[HSE06] NbS (space group P3m1), Ce_Nb, substituted fraction x = 1/18: DOS within ~0.4 eV of EF = 0.546 states/eV per atom
[SCAN] Y2Sc3GaN6 (space group C2/m), (100) surface, 20.6 Å film: electron affinity χ = 2.45 eV
[PBEsol] (1 0 0)-oriented Cs3VO2S2 surface (space group Imm2), film thickness 9.8 Å: mean nearest-neighbor separation = 2.244 angstrom, geometric slab thickness excluding atomic radii = 7.362 angstrom, smallest interatomic separation = 1.656 angstrom
[r2SCAN] V4In2CN (space group P-3m1), O substituting for C, 1 in 4: substitution energy = -1.63 eV
[rVV10+SOC] MnS2 (space group R-3m), two-dimensional (2D) nanosheet, 1 monolayer: DOS within ~0.2 eV of EF = 0.285 states/eV per atom, largest local magnetic moment (spin contribution) = 2.846 μB, magnitude of the largest atomic orbital magnetic moment = 0.001 μB
[r2SCAN] BaSi2 (space group C2/m): DOS within ~0.2 eV of EF = 0.336 states/eV per atom
[HSE06] ordered Cd0.5Zn0.5Se (space group Pmn21): calculated Eg (direct) = 1.806 eV; vs measured: Cd0.5Zn0.5Se (alloy, F-43m): band gap = 2.1 eV (experimental value quoted from Adachi's 2009 compilation)
[PBEsol] (0 0 1)-oriented cotunnite PbCl2 surface, film thickness 10.0 Å: calculated Eg (direct) = 2.712 eV; vs measured: PbCl2 (Pnma): band gap = 4.86 eV (probably a direct gap, at an unstated temperature, from optical spectra, on microcrystals embedded in NaCl)
[HSE06] Ga2Se2Te (space group Cc), neutral Te-on-Ga antisite (next to 3 Se and 1 Te), 40-atom cell: calculated energy separation between the highest filled and lowest empty states = 0.826 eV, net spin magnetic moment per cell = 1 μB, largest local magnetic moment (spin contribution) = 0.274 μB
[PBEsol] (1 0 0)-oriented BaGa surface (space group I4/mmm), film thickness 14.6 Å: DOS within ~0.2 eV of EF = 0.949 states/eV per atom
[PBEsol] Ni3O4 (space group Cmmm), neutral Ni vacancy (site 2 of 2), 28-atom cell, O-rich (remark: doubtful: the cells may be in different spin or electronic states, so their differences needn't come from the stated change): formation energy E_f = -2.47 eV
[vdW-DF3-opt2] (1 0 1)-oriented Y5Ru4Ni surface (space group P4/mmm), film thickness 13.2 Å: calculated band gap Eg = 0.00 eV